Calculated properties

| Compound | Space group | Case | Theory | Volume per atom [A^3/atom] | experiment |
|---|---|---|---|---|---|
| In2AlGaP2Sb2 | Cm, monoclinic | -2.4% (010) biaxial strain | DFT-PBEsol | 26 | - |
| LiGaSnS4 | I-4 | - | DFT-r2SCAN | 23 | - |
| NiRh$_{2}$MgC | P4/mmm | -0.8% biaxial strain in the (110) plane | DFT-r2SCAN | 12 | - |
| PtSrTeO$_{6}$ | P312 | - | r2SCAN+D3(BJ) | 14 | - |
| BaLi$_{2}$SbP | I4mm | - | DFT-PBEsol | 23 | - |
| Fe$_{2}$CaSi$_{2}$ | I4/mmm | -1% uniaxial strain along [100] | SCAN+rVV10 | 15 | - |
| In3AlBi4 | R3m | - | PET-OMAD-S (machine-learned potential) | 36 | - |
| B20 nickel monosilicide | P2$_{1}$3 | -2.4% uniaxial strain along [001] | DFT-r2SCAN | 11 | unstrained NiSi (Pnma): volume = 12.15 Å³/atom (diffraction) |